NaGaSb₄ (#62), temperature: 300 by Boltzmann equation in PET-MAD, on a structure that the potential relaxed and DFT didn't → share of the lattice thermal conductivity that is tunnelling between modes at 300 K by the Boltzmann equation in a learned potential 11.44 %, share of the heat-carrying phonons' scattering that is by four-phonon collisions at 300 K by the Boltzmann equation in a learned potential 14.7 %, free path beyond which half of the heat is carried at 300 K by the Boltzmann equation in a learned potential 9.2 nm, lattice thermal conductivity along a at 300 K by the Boltzmann equation in a learned potential 0.48 W/(m K), lattice thermal conductivity along b at 300 K by the Boltzmann equation in a learned potential 1.65 W/(m K), lattice thermal conductivity along c at 300 K by the Boltzmann equation in a learned potential 0.48 W/(m K)
CsZnIn2P3 (Ama2), temperature: 300 by Boltzmann equation in PET-MAD, on a structure that the potential relaxed and DFT didn't → mean lattice thermal conductivity at 300 K by the Boltzmann equation in a learned potential 5.14 W/(m K), lattice thermal conductivity in its best direction at 300 K by the Boltzmann equation in a learned potential 6.07 W/(m K), lattice thermal conductivity in its worst direction at 300 K by the Boltzmann equation in a learned potential 4.54 W/(m K), ratio of the best direction's lattice thermal conductivity to the worst's at 300 K by the Boltzmann equation in a learned potential 1.34, mean lattice thermal conductivity with one isotope of each element at 300 K by the Boltzmann equation in a learned potential 5.17 W/(m K), mean width of the phonons, as a share of their frequency, at 300 K by the Boltzmann equation in a learned potential 1.35 %
Sr₄ONH₂ (#166) by r2SCAN+rVV10 → volume 19.0 Å³/atom
chalcopyrite LiGaTe2 (I-42d) by Meep, on r2SCAN+rVV10 with the gap of HSE06 → wire-grid extinction ratio at 248 nm 59.4 dB, wire-grid transmittance at 248 nm 41 %
Na₃Sc₄NbO₆N₂ (#166) by r2SCAN+rVV10, from the optical spectrum → plasma energy of the free electrons 2.49 eV
rubidium disilicate (#14) by r2SCAN → bulk modulus 42 GPa
Ba6N2Se3 (R-3c), (01-12) surface by r2SCAN (remark: may be polar) → surface energy 0.56 J/m2
Tl₂MgTe₂ (#72) by r2SCAN+rVV10 → energy of formation -0.57 eV/atom
Bi₃Nb₃TeO₁₄ (#146) by r2SCAN → density 6.66 g/cm³, energy above competing phases 120 meV/atom, cohesive energy 5.25 eV/atom
Zn7Al2O14H14Br6F4 (P-1) by r2SCAN+rVV10 → volume 12.7 Å³/atom
Cs₃As₆P (#76) by r2SCAN+rVV10 → density 3.95 g/cm³, energy above competing phases 11 meV/atom, cohesive energy 2.92 eV/atom
MgTi2Ta2N5 (R-3m) by r2SCAN → volume 10.0 Å³/atom
Ru2SeS3 (R-3) by r2SCAN → energy of formation -0.62 eV/atom
MgZnO2 (Pmc21) by r2SCAN → static permittivity 7.0
LiCu2O3 (Cc) by r2SCAN → calculated band gap 0.36 eV
Rb₆MgCl₈ (#225), temperature: 300 by Boltzmann equation in PET-MAD, on a structure that the potential relaxed and DFT didn't → share of the lattice thermal conductivity that is tunnelling between modes at 300 K by the Boltzmann equation in a learned potential 16.61 %, share of the heat-carrying phonons' scattering that is by four-phonon collisions at 300 K by the Boltzmann equation in a learned potential 15.1 %, free path beyond which half of the heat is carried at 300 K by the Boltzmann equation in a learned potential 15.2 nm, lattice thermal conductivity along a at 300 K by the Boltzmann equation in a learned potential 1.03 W/(m K), lattice thermal conductivity along b at 300 K by the Boltzmann equation in a learned potential 1.03 W/(m K), lattice thermal conductivity along c at 300 K by the Boltzmann equation in a learned potential 1.03 W/(m K)
SrHgO₂ (#166) by r2SCAN → volume 20.2 Å³/atom; vs measured: SrHgO2 (P3221): volume = 20.14 Å³/atom (diffraction)
Nb3InN (Pm-3m) by PBEsol → volume 15.6 Å³/atom
ZnBe₄Se₅ (#160), temperature: 300 by Boltzmann equation in r2SCAN+rVV10 → mean lattice thermal conductivity in r2SCAN with dispersion forces at 300 K 30.9 W/(m K), lattice thermal conductivity in its worst direction at 300 K by the Boltzmann equation in r2SCAN 16.69 W/(m K), ratio of the best direction's lattice thermal conductivity to the worst's at 300 K by the Boltzmann equation in r2SCAN 2.28, mean width of the phonons, as a share of their frequency, at 300 K by the Boltzmann equation in r2SCAN 0.41 %, share of the lattice thermal conductivity that is tunnelling between modes at 300 K by the Boltzmann equation in r2SCAN 0.43 %
NiPtO₄ (#65) by r2SCAN+U → energy of formation -0.74 eV/atom
monoclinic gallium telluride (#12) by HSE06+D3 → net moment 0.00 μB/atom
Be₃Sn₂P₄Se (#1) by HSE06 → least vertical distance from the electrons' band to the next, near its edge, in HSE06, up to 5 eV 0.14 eV
CdAsP (P41212), temperature: 300 by Boltzmann equation in PET-MAD, on a structure that the potential relaxed and DFT didn't → share of the lattice thermal conductivity that is tunnelling between modes at 300 K by the Boltzmann equation in a learned potential 2.00 %, share of the heat-carrying phonons' scattering that is by four-phonon collisions at 300 K by the Boltzmann equation in a learned potential 10.3 %, free path beyond which half of the heat is carried at 300 K by the Boltzmann equation in a learned potential 132.9 nm, lattice thermal conductivity along a at 300 K by the Boltzmann equation in a learned potential 4.69 W/(m K), lattice thermal conductivity along b at 300 K by the Boltzmann equation in a learned potential 4.69 W/(m K), lattice thermal conductivity along c at 300 K by the Boltzmann equation in a learned potential 3.92 W/(m K)
Bi3Rh3O11 (Pn-3), gap: HSE06, wavelength: 248, period: 100, width: 30, height: 150 by Meep, on PBEsol → wire-grid extinction ratio at 248 nm 43.7 dB, wire-grid transmittance at 248 nm 40 %